{"compound": "NiV2(PO4)3", "space_group": "P-1", "method": "r2SCAN+U", "computed band gap [eV]": 0.22}
{"compound": "Ba3P3O10Br", "space_group": "P212121", "method": "HSE06", "computed band gap [eV]": 6.75}
{"compound": "BiPd4Mn", "space_group": "C2/m", "method": "r2SCAN", "computed band gap [eV]": 0.00}
{"compound": "AlPtLaGe", "space_group": "Cmcm", "method": "r2SCAN", "computed band gap [eV]": 0.00}
{"compound": "C28H22N2Nd2O18", "space_group": "P-1", "method": "r2SCAN+rVV10", "remark": "4f levels left out", "computed band gap [eV]": 3.33}
{"compound": "YPO4", "space_group": "Cmcm", "measured": "YPO4 (I41/amd): optical gap = 8.55 eV (powder, 7 K, exciton peak in VUV luminescence excitation spectrum)", "method": "HSE06", "computed band gap [eV]": 7.70}
{"compound": "CuPtMgSc", "space_group": "F-43m", "method": "r2SCAN", "computed band gap [eV]": 0.00}
{"compound": "Ce3Ba4O10", "space_group": "I4/mmm", "method": "HSE06", "computed band gap [eV]": 4.34}